Simulation summary

Task: estimate the GGA-PBEsol result for Ni$_4$Pt$_4$Cu (I4/mmm, no. 139) (-3% (110) biaxial strain).
Answer: cell parameter a 7.953 Å, lattice parameter c 3.558 Å, density 15.95 g/cm^3, mean nearest-neighbor separation 2.503 Å, shortest bond length from Cu to its first coordination sphere 2.522 Å and maximum distance from Cu to its first-shell neighbors 2.730 Å

Task: estimate the r2SCAN meta-GGA result for SrYMg$_4$Pt$_2$ (Amm2, no. 38) (-2% axial strain in the [100] direction).
Answer: cell parameter a 8.102 Å, cell length b 4.258 Å, lattice parameter c 10.59 Å, density 6.033 g/cm^3, mean nearest-neighbor separation 2.808 Å and shortest bond length from Y to its first coordination sphere 3.051 Å

Task: estimate the GGA-PBEsol result for Ag2SmGe2 (I4/mmm, tetragonal).
Answer: cell parameter a 4.284 Å, lattice parameter c 10.81 Å, density 8.564 g/cm^3 and mean nearest-neighbor separation 2.663 Å
Experimentally, it has a = 4.226, c = 11.045 Å (powder X-ray diffraction of crushed crystals).

Q: What does HSE06+D3 give for C$_5$FeO$_5$ (C2/c, no. 15) (+2% (001) biaxial strain)?
A: The cell parameter a is 11.97 Å, the cell length b is 6.879 Å, the lattice parameter c is 9.135 Å, the density is 1.824 g/cm^3, the mean nearest-neighbor separation is 1.203 Å and the shortest bond length from Fe to its first coordination sphere is 1.784 Å.
In the lab, C5FeO5 (C2/c) shows a = 11.71, b = 6.8, c = 9.28 Å (X-ray diffraction, on the paper's own axes).

Q: What does r2SCAN meta-GGA give for CsHgNO$_3$Cl$_2$ (P6$_3$/mmc, no. 194)?
A: The cell parameter a is 5.936 Å, the lattice parameter c is 11.42 Å, the density is 4.446 g/cm^3, the mean nearest-neighbor separation is 1.934 Å, the shortest bond length from Cl to its first coordination sphere is 2.314 Å and the maximum distance from Cl to its first-shell neighbors is 2.314 Å.

Q: What does GGA-PBEsol give for Fe$_4$Co$_3$ (I4/mmm, no. 139) (P = 4 GPa)?
A: The cell parameter a is 2.781 Å, the lattice parameter c is 19.52 Å, the density is 8.801 g/cm^3, the mean nearest-neighbor separation is 2.409 Å, the shortest bond length from Co to its first coordination sphere is 2.407 Å and the maximum distance from Co to its first-shell neighbors is 2.411 Å.

Task: estimate the r2SCAN meta-GGA result for ordered NiGe$_{1.5}$Si$_{0.5}$ (Aem2, no. 39).
Answer: cell parameter a 5.655 Å, cell length b 10.76 Å, lattice parameter c 5.654 Å, density 7.016 g/cm^3 and mean nearest-neighbor separation 2.436 Å

Task: estimate the GGA-PBEsol result for Cs$_2$LiAgBr$_2$Cl$_2$ (Pmm2, no. 25).
Answer: cell parameter a 4.888 Å, cell length b 5.191 Å, lattice parameter c 9.806 Å, density 4.080 g/cm^3 and mean nearest-neighbor separation 2.770 Å

Task: estimate the HSE06 hybrid DFT result for KMg$_4$Sb$_3$ (R$\bar{3}$m, no. 166).
Answer: cell parameter a 4.725 Å, lattice parameter c 37.91 Å, density 3.409 g/cm^3 and mean nearest-neighbor separation 2.899 Å

Q: What does PBE+U give for GdFe$_6$Ge$_6$ (Cmcm, no. 63)?
A: The cell parameter a is 8.205 Å, the cell length b is 17.75 Å and the lattice parameter c is 5.124 Å.

Task: estimate the GGA-PBEsol result for PuRuB4 (Cmmm) (+1% uniaxial strain along [010]) (remark: not the ground state).
Answer: cell parameter a 7.312 Å, cell length b 9.465 Å, lattice parameter c 3.460 Å, density 10.77 g/cm^3, mean nearest-neighbor separation 1.983 Å and shortest bond length from B to its first coordination sphere 1.744 Å

Q: What does HSE06 hybrid DFT give for Br6LiOs (R-3m, No. 166) (at 1 GPa)?
A: The cell parameter a is 6.991 Å, the lattice parameter c is 19.09 Å, the density is 4.171 g/cm^3, the mean nearest-neighbor separation is 2.630 Å and the Li-site bond length averaged over the 12 nearest neighbours is 3.913 Å.

Q: What does r2SCAN meta-GGA give for Na2NiCrF7 (Imma) (-0.5% biaxial strain in the (001) plane)?
A: The cell parameter a is 7.105 Å, the cell length b is 10.15 Å, the lattice parameter c is 7.409 Å, the density is 3.602 g/cm^3, the mean nearest-neighbor separation is 1.991 Å and the shortest bond length from Cr to its first coordination sphere is 1.906 Å.
When Na2NiCrF7 (Imma) is measured, a = 7.183, b = 10.224, c = 7.414 Å (diffraction, on the paper's own axes).

Task: estimate the r²SCAN+D3(BJ) result for C$_8$H$_{10}$N$_2$ (P2$_1$/c, no. 14) (P = 4 GPa).
Answer: cell parameter a 6.129 Å, cell length b 6.295 Å, lattice parameter c 8.235 Å, density 1.540 g/cm^3, mean nearest-neighbor separation 1.102 Å and shortest bond length from C to its first coordination sphere 1.087 Å

Task: estimate the r2SCAN meta-GGA result for BaSrTl$_2$I$_6$ (R3, no. 146) (+4.5% axial strain in the [0001] direction).
Answer: cell parameter a 8.598 Å, lattice parameter c 23.77 Å, density 4.566 g/cm^3, mean nearest-neighbor separation 3.362 Å, shortest bond length from Tl to its first coordination sphere 3.501 Å and maximum distance from Tl to its first-shell neighbors 3.555 Å

Task: estimate the GGA-PBEsol result for FeCu$_2$ (P2$_1$/m, no. 11) (remark: not the ground state).
Answer: cell parameter a 3.622 Å, cell length b 3.581 Å, lattice parameter c 5.554 Å, density 8.917 g/cm^3, mean nearest-neighbor separation 2.487 Å and β angle of the conventional unit cell 109.0 deg

Q: What does r²SCAN+rVV10 give for HfSTe (R$\bar{3}$m, no. 166)?
A: The cell parameter a is 3.795 Å, the lattice parameter c is 38.58 Å, the density is 7.001 g/cm^3, the mean nearest-neighbor separation is 2.654 Å and the minimum pair distance r$_{min}$ around Hf sites is 2.539 Å.

Q: What does r²SCAN+rVV10 give for ReTe$_2$Cl$_{12}$ (P$\bar{1}$, no. 2)?
A: The cell parameter a is 6.455 Å, the cell length b is 6.907 Å, the lattice parameter c is 10.56 Å, the density is 3.587 g/cm^3, the mean nearest-neighbor separation is 2.345 Å and the shortest bond length from Re to its first coordination sphere is 2.356 Å.

Task: estimate the HSE06 hybrid DFT result for Mg$_3$Cd$_2$HgSe$_6$ (P3m1, no. 156).
Answer: cell parameter a 4.293 Å, lattice parameter c 20.86 Å, density 4.848 g/cm^3, mean nearest-neighbor separation 2.606 Å, shortest bond length from Cd to its first coordination sphere 2.645 Å and maximum distance from Cd to its first-shell neighbors 2.666 Å

Task: estimate the r2SCAN meta-GGA result for Ru$_4$RhNi (P3m1, no. 156) (P = 5 GPa).
Answer: cell parameter a 2.669 Å, lattice parameter c 12.56 Å, density 12.13 g/cm^3, mean nearest-neighbor separation 2.573 Å, shortest bond length from Rh to its first coordination sphere 2.633 Å and maximum distance from Rh to its first-shell neighbors 2.682 Å

Q: What does PBE+U give for LiTl2CoF6 (C2/c)?
A: The cell parameter a is 9.867 Å, the cell length b is 6.389 Å, the lattice parameter c is 9.869 Å and the β angle of the conventional unit cell is 103.7 deg.

Task: estimate the r2SCAN meta-GGA result for Pb$_6$STe$_5$ (C2/m, no. 12) (-1% (010) biaxial strain).
Answer: cell parameter a 23.41 Å, cell length b 4.590 Å, lattice parameter c 7.810 Å, density 8.031 g/cm^3, mean nearest-neighbor separation 3.144 Å and shortest bond length from S to its first coordination sphere 3.018 Å

Task: estimate the r2SCAN meta-GGA result for α-gallium(III) oxide (R$\bar{3}$c, no. 167).
Answer: cell parameter a 4.998 Å, lattice parameter c 13.47 Å, density 6.407 g/cm^3, mean nearest-neighbor separation 1.932 Å, shortest bond length from Ga to its first coordination sphere 1.932 Å and maximum distance from Ga to its first-shell neighbors 2.075 Å
In experiments on Ga2O3 (R-3c), a = 4.982, c = 13.433 Å (α (corundum)) and the density is 6.4762 g/cm³ (α (corundum type), 297 K, X-ray density).

Task: estimate the r²SCAN+D3(BJ) result for C$_{28}$H$_{22}$O$_2$S$_4$ (P2$_1$/c, no. 14).
Answer: cell parameter a 10.67 Å, cell length b 5.437 Å, lattice parameter c 20.58 Å, density 1.459 g/cm^3, mean nearest-neighbor separation 1.192 Å and β angle of the conventional unit cell 98.58 deg
Experimentally, it has a = 10.771, b = 5.514, c = 20.877 Å (single crystal, 293 K, single-crystal X-ray diffraction, on the paper's own axes).